DFT results

Q: What does DFT-r2SCAN give for VPd₂ (Pnma, no. 62)?
A: The E_form is -0.3 eV/atom.

Q: What does r²SCAN+rVV10 give for LiMnAs (P4/nmm, no. 129)?
A: The E_form is -0.7 eV/atom.

Q: What does r²SCAN+U give for AgCo₂O₄ (P2/c, no. 13)?
A: The E_form is -0.9 eV/atom.

Q: What does DFT-r2SCAN give for Ca2HfH8 (P-3m1)?
A: The E_form is -0.4 eV/atom.

Task: estimate the DFT-r2SCAN result for La₃Fe₂Si₄ (Amm2, no. 38).
Answer: E_form -0.6 eV/atom

Q: What does DFT-r2SCAN give for Ir₅Bi (C2/m, no. 12)?
A: The E_form is 0.0 eV/atom.

Q: What does r²SCAN+rVV10 give for Ni₃In₂ (P6₃/mmc, no. 194) (treated as non-magnetic)?
A: The E_form is -0.2 eV/atom.

Task: estimate the r²SCAN+U result for VSbO₃ (Pnma, no. 62).
Answer: E_form -1.8 eV/atom

Q: What does DFT-r2SCAN give for KTiCd₅ (P2₁/m, no. 11)?
A: The E_form is 0.1 eV/atom.

Task: estimate the r²SCAN+rVV10 result for ZnFeAl₂Te₆ (P2, no. 3).
Answer: E_form -0.4 eV/atom

Q: What does DFT-r2SCAN give for Cr₃SnN (P-4m2, no. 115)?
A: The E_form is -0.2 eV/atom.

Q: What does DFT-r2SCAN give for lanthanum monoantimonide (LaSb) (I4₁md, no. 109)?
A: The E_form is -1.3 eV/atom.
As measured, LaSb (Fm-3m) has a formation enthalpy of -261.1 kJ/mol, or -1.353 eV/atom (300 K, direct-reaction isoperibol calorimetry).

Task: estimate the DFT-r2SCAN result for potassium metagallate (KGaO₂) (R3, no. 146).
Answer: E_form -2.0 eV/atom

Q: What does DFT-r2SCAN give for Ca₃AsP (Pnma, no. 62)?
A: The E_form is -1.4 eV/atom.

Task: estimate the DFT-r2SCAN result for Sr₂Ge₂Si (Cmcm, no. 63).
Answer: E_form -0.6 eV/atom

Q: What does DFT-r2SCAN give for Ba₂SnMo₂N₄ (P-1, no. 2)?
A: The E_form is -0.7 eV/atom.

Task: estimate the r²SCAN+rVV10 result for TaFe₂As₃ (P2₁/m, no. 11).
Answer: E_form -0.2 eV/atom

Task: estimate the r²SCAN+rVV10 result for SrScO₂ (P2₁/m, no. 11).
Answer: E_form -3.2 eV/atom

Q: What does r²SCAN+rVV10 give for troilite iron monosulfide?
A: The E_form is -0.5 eV/atom.
When it is measured, the formation enthalpy is -0.518 eV/atom (α, 298 K).

Q: What does r²SCAN+U give for CuFeO₃ (R-3, no. 148)?
A: The E_form is -1.1 eV/atom.

Q: What does r²SCAN+rVV10 give for LaAl₃Te₆ (Cc, no. 9)?
A: The E_form is -0.8 eV/atom.

Task: estimate the r²SCAN+U+rVV10 result for dicopper oxide (Cu₂O) (Pn-3m, no. 224).
Answer: E_form -0.6 eV/atom
As measured, Cu2O (Pn-3m) has a formation enthalpy of -168.6 kJ/mol (cuprite, 298 K).

Task: estimate the r²SCAN+rVV10 result for CuMgCrTe₃ (P-31m, no. 162).
Answer: E_form -0.5 eV/atom

Task: estimate the DFT-r2SCAN result for GdRuO₄ (Pc, no. 7).
Answer: E_form -2.2 eV/atom

Q: What does DFT-r2SCAN give for NdZr₃Ta₂ (P4/mmm, no. 123)?
A: The E_form is 0.2 eV/atom.

Q: What does r²SCAN+rVV10 give for CdIn2PbAs4 (I-42m)?
A: The E_form is -0.2 eV/atom.

Task: estimate the DFT-r2SCAN result for Zr3OsB4 (Pmmm).
Answer: E_form -0.9 eV/atom

Q: What does DFT-r2SCAN give for Ca₂Fe₂TaN₅ (Pnma, no. 62)?
A: The E_form is -0.9 eV/atom.

Task: estimate the DFT-r2SCAN result for NaCrTe₂ (P6₃/mmc, no. 194).
Answer: E_form -0.7 eV/atom

Task: estimate the DFT-r2SCAN result for magnesium ditantalate (MgTa₂O₆) (C2/m, no. 12) (treated as non-magnetic).
Answer: E_form -2.8 eV/atom

Q: What does DFT-r2SCAN give for Mg₃ScN₃ (P6₃/mcm, no. 193)?
A: The E_form is -1.0 eV/atom.

Q: What does DFT-r2SCAN give for Mo₂CoNiPt₃ (C2/m, no. 12) (treated as non-magnetic)?
A: The E_form is -0.2 eV/atom.